HSE06 predicts that an ultrathin sheet of ScSbSe₂Te (parallel bilayer, Te-on-Se stacking) (remark: doubtful: the gap is so narrow that the bands may be crossed or inverted) has a computed smallest direct gap of 0.064 eV. rev-vdW-DF2 gives a sheet of BP (two layers, turned 180°, B over a hollow) an EA of 4.4 eV. PET-MAD-S 1.6 (machine-learned potential) gives Cd2PCl [P3m1] a bulk elastic modulus of 33 GPa. Experiment gives GdN (Fm-3m) an ordered moment of 7 μB (film, 79.4 nm, for Gd, SQUID saturation magnetisation). HSE06 predicts that NaCl-type GdN has a largest local magnetic moment (spin contribution) of 6.879 Bohr magnetons. PBE+D3(BJ) gives a sheet of HfSTe (two layers, parallel, Te over S) (remark: doubtful) a vacuum work function of 4.8 eV. HSE06@PBE predicts that ordered AgAl₀.₅In₀.₅Te₂ [P222₁] (superlattice with 2/2 periodicity) (remark: doubtful: differences from other cells or methods may come from unequal k-meshes, smearings or other settings) has a computed energy gap of 1.4 eV. PBE predicts that an ultrathin sheet of CdI₂ has an EA of 3.8 eV. PBEsol predicts that ordered Mg₀.₅Zn₀.₅SiS₃ [P1] (superlattice with 1/1 periodicity) (remark: doubtful) has a harmonic average of the effective mass of holes over crystal directions of 1.522 m_0. PBEsol gives ScNbRuFe [P4mm] a heat of formation of -0.3 eV/atom. In the lab, Pb (Fm-3m) shows a volume of 30.33 Å³/atom (diffraction). PET-OMat-S (machine-learned potential) gives fcc Pb an atomic volume of 33 Å^3/atom. PBEsol gives AgMnO₂ [P6₃/mmc] a heat of formation of -1.2 eV/atom. LDA gives Mn3InC [Pm-3m] an atomic volume of 11 Å^3/atom. LDA predicts that Ba₂AsPBr₂ [Pc] (superlattice with 4/4 periodicity) (remark: doubtful: it includes the strain energy of another functional's geometry) has a heat of formation of -1.1 eV/atom. WC gives MgPtHgSi [P63mc] (remark: doubtful) a mean density of states in a window of roughly ±0.4 eV centred on EF of 0.386 states/eV per atom. PW91+SOC gives ordered WSi₀.₅Ge₀.₅ [Pmm2] a mean density of states in a window of roughly ±0.4 eV centred on EF of 0.354 states/eV per atom. LDA gives a sheet of MoSTe (two layers, parallel, S over a hollow) (remark: doubtful) an EA of 3.5 eV. LDA predicts that BaSrCuO₂Br [R3̄m] (superlattice with 2/2 periodicity) has a heat of formation of -2.3 eV/atom. Experimentally, MnSb (P63/mmc) has a saturation moment per atom of 1.75 μB (NiAs type, extrapolated to 0 K). r²SCAN gives MnSb [P6₃/mmc] a net spin moment of 1.7 μB/atom. PET-OMAD-S (machine-learned potential) predicts that CsSc₂CAs [P4mm] has a heat of formation of -0.4 eV/atom. PBE0@PBE gives an ultrathin sheet of ordered In₀.₅Ga₀.₅Se (bilayer, one layer rotated by 180°, Se directly above In) (remark: doubtful) an ionisation energy of 6.5 eV. PBEsol predicts that ZnHgS2 [P3m1] has a crystallographic density Dx of 6.165 g cm⁻³, a mean nearest-neighbor separation of 2.378 Å, a unit-cell parameter a of 3.948 Å, a c-axis lattice parameter of 6.587 Å and an average nearest-neighbor distance around Zn (CN = 4) of 2.364 Å. PBEsol predicts that ordered HfGe₀.₅Si₀.₅S [P4̄m2] has an atomic volume of 16 Å^3/atom. PBE gives CoNi₃Al₈ [C2/m] (remark: doubtful: it includes the strain energy of another functional's geometry) a heat of formation of -0.4 eV/atom. PET-MAD-S 1.6 (machine-learned potential) gives HfPdCdZn [Pmmm] a bulk elastic modulus of 116 GPa. optB88-vdW gives Pt₂NiPdGe₄ [P2₁] (superlattice with 2/2 periodicity) an atomic volume of 16 Å^3/atom. PET-OMat-S (machine-learned potential) gives CoRhNi₂Cu₂ [Pmm2] (superlattice with 2/2 periodicity) an atomic volume of 12 Å^3/atom. PBEsol predicts that CeHfO₄ [P4/mmm] (superlattice with 1/1 periodicity) (remark: doubtful) has a conduction-band effective mass of 3.40 m_0. PBEsol predicts that ordered CdTe₀.₂₅S₀.₂₅Se₀.₅ [P3m1] (superlattice with 2/2 periodicity) has a heat of formation of -0.5 eV/atom. PBEsol predicts that Bi₂FeRuO₆ [R3] (superlattice with 1/1 periodicity) has a spin polarization near the Fermi level of -3.70 % and a largest local magnetic moment (spin contribution) of 3.598 Bohr magnetons. PBEsol gives V₃Mn₃Pb₂ [P6̄m2] an atomic volume of 15 Å^3/atom. r²SCAN gives an ultrathin sheet of ZrS₂ (two monolayers in the same orientation, sulfur above sulfur) an ionisation energy of 6.7 eV. LDA gives HfZrTi2Ge4 [Pmm2] (1 + 1 superlattice) a heat of formation of -0.6 eV/atom.